DFT results

| Crystal | Symmetry | System | Functional | Remark | Result | experiment |
|---|---|---|---|---|---|---|
| Mg₂SeTe | R3m, #160 | - | MS2 | - | calculated widest gap near the Fermi level 2.379 eV; calculated gap between filled and empty levels 2.379 eV | - |
| MgCd₂S₂Te | P3m1, #156 | - | mBJ | - | calculated widest gap near the Fermi level 1.278 eV; calculated gap between filled and empty levels 1.278 eV | - |
| InGa₄Al₃N₈ | Cm, #8 | B_{Al} (site 3 of 3), 1 in 9 | DD-r²SCANH | - | calculated widest gap near the Fermi level 3.742 eV; calculated gap between filled and empty levels 3.742 eV | - |
| CsFe₂S₃ | C2/m, #12 | V_{S}× (6-fold site), 24-atom cell | r2SCAN | - | calculated widest gap near the Fermi level 1.052 eV; calculated gap between filled and empty levels 1.052 eV | - |
| Sn₆SiO₈ | F-43m, #216 | vanadium-for-silicon substitution, 1 in 4 | r2SCAN | doubtful: a missing or small moment may come from starting with too little spin, or none | calculated widest gap near the Fermi level 1.598 eV; calculated gap between filled and empty levels 0.000 eV | - |
| PtGeTe | Pca2₁, #29 | V_{Te}×, 24-atom cell | HISS | - | calculated widest gap near the Fermi level 0.391 eV; calculated gap between filled and empty levels 0.391 eV | - |
| chalcopyrite CuBSe₂ | I-42d, #122 | - | DD-r²SCANH | - | calculated widest gap near the Fermi level 2.414 eV; calculated gap between filled and empty levels 2.414 eV | - |
| Ba₂OsH₆ | Fm-3m, #225 | V_{Os}×, 36-atom cell | r²SCANh | - | calculated widest gap near the Fermi level 1.917 eV; calculated gap between filled and empty levels 0.000 eV; net spin moment of the cell 2 μB; largest spin moment on one atom 0.641 μB | - |
| BaMnPtO₆ | P312, #149 | V_{O}×, 27-atom cell | HSE06 | - | calculated widest gap near the Fermi level 0.710 eV; calculated gap between filled and empty levels 0.692 eV; net spin moment of the cell 5 μB; largest spin moment on one atom 2.878 μB | - |
| In₃Al₃B₂N₈ | Cmm2, #35 | V_{N}× (site 4 of 4), 32-atom cell | M06-2X | doubtful: a hybrid seldom loses a moment, so this one has probably kept a false state from its start | calculated widest gap near the Fermi level 2.062 eV; calculated gap between filled and empty levels 0.000 eV; net spin moment of the cell 0.000 μB; largest spin moment on one atom 0.000 μB | - |
| Pt₂SSe₂Te | P2₁, #4 | P_{Se} (next to 2 Pt and 1 Te), 12.5% P | rVV10 | - | calculated widest gap near the Fermi level 0.557 eV; calculated gap between filled and empty levels 0.000 eV | - |
| scheelite-type LuVO₄ | - | Se_{O}, 12.5% Se | r²SCAN+SOC | - | calculated widest gap near the Fermi level 1.395 eV; calculated gap between filled and empty levels 1.395 eV | undoped LuVO4 (I41/amd): band gap = 3.87 eV (luminescence excitation spectra) |